Computed values

Within r²SCAN, ZnPtLa in P6_3/mmc is found to have a lowest ω_opt(Γ) (< 0 if imaginary) of 58.81 cm⁻¹.
Ga2AlPt3Y6 in C2 was studied in GGA-PBEsol, where its ΔE_f equals -0.90 eV per atom.
Within r2SCAN+D3(BJ), MoSSe in Cm (biaxial ε_∥ = +2.25%, (100) plane) is found to have an a-axis lattice constant of 12.66 Å, a cell parameter along the b axis of 3.310 Å, a lattice parameter c of 5.718 Å, a ρ_calc of 5.787 g/cc, a mean nearest-neighbour (NN) spacing of 2.455 Å and a distance from selenium to the closest atom in its first coordination shell of 2.541 Å.
Within GGA-PBEsol, Ni8B3C in P422 is found to have a bulk modulus K of 281 GPa.
Within N12, AlInP2 in P3m1 (biaxial ε_∥ = +1.5%, (0001) plane) is found to have a computed energy band gap of 1.76 eV. Experiment gives Al0.5In0.5P (alloy, F-43m) a smallest direct gap of 2.61 eV (film, 6e+17 carriers per cm³, p-type cladding layer in laser structure, photoreflectance).
tetradymite (Bi2Te2S) in R-3m was studied in DFT-LDA (remark: without LO-TO splitting), where its highest optical phonon frequency at Γ equals 194 cm⁻¹.
strontium stannate in Pm-3m (at a pressure of 10 GPa) was studied in GGA-PBEsol, where its lowest ω_opt(Γ) (< 0 if imaginary) equals 93.13 cm⁻¹, its average high-frequency dielectric constant equals 4.148, its static refractive index n(0) averaged over directions equals 2.037 and its signed birefringence (n_ε − n_ω) equals 0.000.
Within HSE, AgYSrSe3 in Cmcm is found to have a V/N of 25.8 Å^3/atom.
Al4BNSb4 in R3m was studied in PET-OMat-S (machine-learned potential), where its ΔE_f equals 0.12 eV per atom.
BaRu2Sb2 in I4/mmm was studied in WC+SOC, where its density of states N(E) averaged over approximately E_F ± 0.2 eV equals 0.384 states/eV per atom.
Within r2SCAN+D3(BJ)-ATM, Zr3Cd2O8 in C2/m (remark: doubtful: it includes the strain energy of another functional's geometry) is found to have a ΔE_f of -2.89 eV per atom.
CdNaP in F-43m was studied in GGA-PBEsol, where its polycrystalline longitudinal sound velocity equals 4.578 km s⁻¹, its transverse sound velocity v_t of the polycrystalline aggregate equals 2.631 km s⁻¹ and its Debye temperature derived from elastic moduli equals 314.4 K.
Within r²SCAN, Ta3Ga in P4/mmm is found to have a density of states N(E) averaged over approximately E_F ± 0.2 eV of 0.501 states/eV per atom.
Within GGA-PBEsol, Si3GeO8 in P1 is found to have a maximum zone-centre vibrational frequency of the computational cell of 1127 cm⁻¹ and a ΔE_mix vs. I-4 SiO2 and I-4 GeO2 of 8.979 meV per atom.
SnMn2CdO6 in R3 was studied in HSE (remark: without LO-TO splitting), where its highest optical phonon frequency at Γ equals 633 cm⁻¹.
Within AK13, SrS2 in I4/mcm is found to have a computed energy band gap of 2.43 eV. In the lab, SrS2 (C2/c) shows a band gap of 2.47 eV (nanostructure, diffuse reflectance).